Calculated properties

## Sr2UMgO6 [Fm-3m]
r2SCAN results
calculated bandgap energy: 2.42 eV

## CoSn₄ [No. 125], -0.5% (001) biaxial strain
HISS results
calculated bandgap energy: 0.00 eV

## YScTl₂Se₄ [No. 10]
vdW-DF-cx results
calculated bandgap energy: 0.75 eV

## LaAgSe [No. 129]
MS0 results
calculated bandgap energy: 0.00 eV

## BaAl₂ZrO₆ [No. 155], in the BaAl₂TiO₆ lattice
B3PW91 results
calculated bandgap energy: 4.83 eV

## V2Au [C2/m], +1% biaxial strain in the (100) plane
HISS results
calculated bandgap energy: 0.00 eV

## C₁₀H₄Bi₂S₂ [No. 14]
HSE06+D3(BJ) results
remark: doubtful
calculated bandgap energy: 0.42 eV

## In₃Ga₂AlP₆ [No. 6], +6.75% [010]/[100] shear strain
GW (G0W0@PBEsol) results
calculated bandgap energy: 1.49 eV

## BaAgAl₂ [No. 166]
HISS results
calculated bandgap energy: 0.00 eV

## ZrTiC₂ [No. 164]
LDA results
calculated bandgap energy: 0.00 eV

## In₄AlP₄Sb [No. 44], +3% biaxial (001) strain at constant perpendicular cell length
HSE06 results
calculated bandgap energy: 0.73 eV

## TaW₃ [No. 71], -1.5% (100) biaxial strain
LAK results
calculated bandgap energy: 0.00 eV

## Cu5PdNi2 [I4/mmm]
LDA (VWN) results
calculated bandgap energy: 0.00 eV

## CaAg4P2 [Cmmm]
LDA results
calculated bandgap energy: 0.00 eV

## SnGeSe₂ [No. 31], uniaxial strain ∥ [100]: +1%, transverse dimensions constant
r2SCAN results
calculated bandgap energy: 0.87 eV

## Ba₂Pt₂Pd₂As₃ [No. 119], in the Ba₂Pt₂Pd₂P₃ lattice
HSE06 results
calculated bandgap energy: 0.00 eV

## SrRuO₃ [No. 186], at 10 GPa
HSE06 results
calculated bandgap energy: 0.00 eV
measured: SrRuO3 (Pnma) at ambient pressure: band gap 0 eV (a metal, no gap)

## Nb₈Ni₃Pt [No. 12]
HISS+SOC results
calculated bandgap energy: 0.00 eV

## 4Hc-TaSe₂ [No. 186], +1% (0001) biaxial strain
r²SCAN+D3(BJ) results
calculated bandgap energy: 0.00 eV
measured: unstrained TaSe2 (P63/mmc): band gap 0 eV (a metal, no gap)

## LuAuSSe [No. 12]
N12-SX results
calculated bandgap energy: 1.76 eV

## α-quartz GeO2 [P3121], -1% uniaxial strain along [0001]
HSE06 results
calculated bandgap energy: 5.54 eV
measured: unstrained GeO2 (hexagonal, quartz type, P3121): band gap 6.6 eV

## Pb₂SnSiSb₄ [No. 82], at 3 GPa
PBEsol results
calculated bandgap energy: 0.00 eV

## Ba₂InP₂ [No. 36]
MVS results
calculated bandgap energy: 0.00 eV

## Hf₄Fe₄Cu₂Rh₂AlIn₃ [No. 42]
vdW-DF2 results
calculated bandgap energy: 0.00 eV